DFT results

[GFN1-xTB (tight binding)] fluorite-type CoSi2 (Fm-3m), -2% uniaxial strain along [001]: cell volume per atom = 14 A^3/atom [experiment: unstrained CoSi2 (Fm-3m): volume = 12.87 Å³/atom (diffraction)]
[PET-OMAD-S (machine-learned potential)] MoNb2N3 (P-6m2): cell volume per atom = 10 A^3/atom
[Tersoff (force field)] wurtzite ZnO (P63mc), at 4 GPa: cell volume per atom = 11 A^3/atom [experiment: ZnO (P63mc) at ambient pressure: volume = 11.90 Å³/atom (293 K, diffraction)]
[PBE+D3(BJ)] InAlPAs (P3m1), +0.75% (0001) biaxial strain: cell volume per atom = 25 A^3/atom
[DFT-PBEsol] Hg2S (Pn-3m): cell volume per atom = 36 A^3/atom
[DFT-PBEsol] CdS (P63/mmc): cell volume per atom = 20 A^3/atom [experiment: CdS (F-43m): volume = 24.81 Å³/atom (diffraction)]
[DFT-PBE] antifluorite Rb₂S: cell volume per atom = 40 A^3/atom [experiment: volume = 37.31 Å³/atom (diffraction)]
[rSCAN] wurtzite InP (P63mc): cell volume per atom = 26 A^3/atom [experiment: InP (F-43m): volume = 25.41 Å³/atom (diffraction)]
[WC] hexagonal diamond Si (P63/mmc), -3% biaxial strain in the (10-10) plane: cell volume per atom = 19 A^3/atom [experiment: unstrained Si (Fd-3m): volume = 20.02 Å³/atom (diffraction)]
[DFT-PBEsol] zinc-blende HgSe: cell volume per atom = 29 A^3/atom [experiment: volume = 28.07 Å³/atom (diffraction)]
[PET-OMAD-S+D3(BJ) (machine-learned potential)] rorisite (CaFCl): cell volume per atom = 16 A^3/atom [experiment: volume = 17.23 Å³/atom (diffraction)]
[DFT-PBEsol] GaP: cell volume per atom = 20 A^3/atom [experiment: volume = 20.24 Å³/atom (diffraction)]